Formula; Symmetry; Case; experiment; Method; Volume per atom [Å3/atom]
rock-salt LaSe; Fm-3m; -; volume = 27.65 Å³/atom (diffraction); r²SCAN; 28.4
CuPt-ordered In2SbAs; No. 160; -; -; PET-MAD-S 1.6 (machine-learned potential); 31.6
AuBiZr2O6; No. 123; at 3 gigapascals; -; GGA-PBEsol; 13.3
Ga4PbSi; No. 160; -; -; vdW-DF-cx; 21.7